First-principles data

| crystal | space group | system | method | remark | computed VBM–CBM gap [eV] | measured |
|---|---|---|---|---|---|---|
| lithium silver bismuth chloride (LiAg<sub>2</sub>BiCl<sub>6</sub>) | R3, #146 | - | hybrid DFT (HSE06) | - | 4.3 | - |
| InAl<sub>4</sub>P<sub>4</sub>As | I-4, #82 | on the lattice of GaAl4P4As | DD-r2SCANH | - | 2.4 | - |
| Co<sub>2</sub>Al<sub>3</sub> intermetallic | I4/mmm, #139 | - | revTPSS | - | 0.0 | - |
| Ba<sub>4</sub>Pt<sub>2</sub>AuZn intermetallic | P-6m2, #187 | +0.8% biaxial strain in the (11-20) plane | hybrid DFT (HSE06) | - | 0.0 | - |
| Bi<sub>2</sub>Si<sub>3</sub>O<sub>9</sub> | P6<sub>3</sub>/m, #176 | +1.2% uniaxial strain along [1-100] | DFT (r2SCAN) | - | 4.2 | - |
| Fe<sub>3</sub>Sn<sub>2</sub> intermetallic | R-3m, #166 | +3% biaxial strain in the (0001) plane | PBEsol+DMFT | - | 0.0 | - |
| indium gallium aluminum telluride (InGaAlTe<sub>3</sub>) | Cm, #8 | +0.8% biaxial strain in the (001) plane | r2SCAN+D4 | - | 1.5 | - |
| calcium iron nickel silicide (CaFeNiSi<sub>2</sub>) | I-4m2, #119 | -3% biaxial strain in the (001) plane | DFT (PBEsol) | - | 0.0 | - |
| YAl2GaN4 | Cmmm | - | mTASK | - | 3.3 | - |
| SnSiP2 | I-42d | on the lattice of ZnSiP2 | DFT (r2SCAN) | - | 0.0 | - |
| indium telluride (In<sub>7</sub>Te<sub>10</sub>) | R32, #155 | - | GW (G0W0@r2SCAN) | - | 1.9 | - |
| GaAlBAs<sub>2</sub>P | P1, #1 | P1 order with 56% unlike pairs | B3PW91 | - | 1.8 | - |
| TeAs<sub>2</sub> | P-3m1, #164 | -0.75% uniaxial strain along [1-100] | HSE06+D3(BJ) | - | 0.0 | - |
| zirconium tungsten carbide (ZrW<sub>2</sub>C<sub>2</sub>) | Immm, #71 | - | AM05 | - | 0.0 | - |
| Mg7CuO8 | R-3m | at 15 GPa | mBEEF | - | 0.0 | - |
| CsK<sub>2</sub>AsO<sub>4</sub> | I-42m, #121 | -0.5% uniaxial strain along [110] | DFT (PBEsol) | - | 3.5 | - |
| MnPb3S2Te2 | R-3m | - | DFT (PBEsol) | doubtful: the gap is so narrow that the bands may be crossed or inverted | 0.0 | - |
| pyrochlore Sc<sub>2</sub>Ge<sub>2</sub>O<sub>7</sub> | - | on the lattice of Sc2Ti2O7 | hybrid DFT (HSE06) | - | 5.2 | - |
| Cu<sub>3</sub>Ag<sub>2</sub>Sn intermetallic | Amm2, #38 | +2.4% uniaxial strain along [100] | DFT (r2SCAN) | - | 0.0 | - |
| SrPt4Bi6 | C2/c | - | hybrid DFT (HSE06) | - | 0.0 | - |
| Cu2Cd2SSe3 | Cmmm | on the lattice of Cu2Ge2SSe3 | r2SCAN-L | - | 0.0 | - |
| SnSSe | P6<sub>3</sub>mc, #186 | +1% biaxial strain in the (0001) plane | rev-vdW-DF2 | - | 0.5 | SnSSe (alloy, P-3m1): band gap = 1.59 eV (nanostructure, diffuse reflectance) |
| In4Sn4SbP3 | P-43m | - | DFT (r2SCAN) | - | 0.0 | - |
| Ga<sub>2</sub>BN<sub>3</sub> | Imm2, #44 | at 10 GPa | GW (G0W0@HSE06) | - | 4.5 | - |
| BaIn6Pb2 | P4/mmm | - | AM05 | - | 0.0 | - |
| SiSe<sub>2</sub> | P-3m1, #164 | +2.25% biaxial strain in the (0001) plane | M06-SX | - | 1.4 | unstrained SiSe2 (phase not stated): band gap = 2.4 eV |
| molybdenum manganese chromium oxide (MoMnCrO<sub>6</sub>) | P312, #149 | - | hybrid DFT (HSE06) | not the ground state | 0.0 | - |
| Li4OBr2 | I4/mmm | -1% biaxial strain in the (110) plane | hybrid DFT (HSE06) | - | 6.1 | - |
| ordered Cd<sub>0.5</sub>Zn<sub>0.5</sub>Te | P3m1, #156 | - | hybrid DFT (HSE06) | - | 1.7 | - |
| magnesium manganese boride (MgMn<sub>2</sub>B<sub>2</sub>) | I4/mmm, #139 | - | hybrid DFT (HSE06) | doubtful: it relaxed to a cell whose proportions differ from the given one's by over 8% | 0.0 | - |
| cadmium titanium oxide (CdTiO<sub>3</sub>) | I4/mcm, #140 | - | vdW-DF-C09 | - | 1.8 | CdTiO3 (Pnma): band gap = 2.8 eV (powder, diffuse reflectance) |
| Sc<sub>2</sub>AuTl intermetallic | P4/mmm, #123 | - | HISS+SOC | - | 0.0 | - |